Calculated properties

Experiment gives Y5Ge3 (P63/mcm) a formation enthalpy of -0.931 eV per atom (give or take 0.052, at 298 K). According to r2SCAN meta-GGA, Y5Ge3 [P63/mcm] has a ΔH_f of -0.95 eV atom⁻¹. At the r2SCAN meta-GGA level, Zr10MoW [P-1] shows a ΔH_f of 0.05 eV atom⁻¹. According to r2SCAN meta-GGA, Na2CdGeS4 [Pmn21] has a ΔH_f of -0.93 eV atom⁻¹. According to MS0, NiAg2CuO4 [P2/m] (remark: doubtful: it includes the strain energy of another functional's geometry) has a ΔH_f of -0.70 eV atom⁻¹.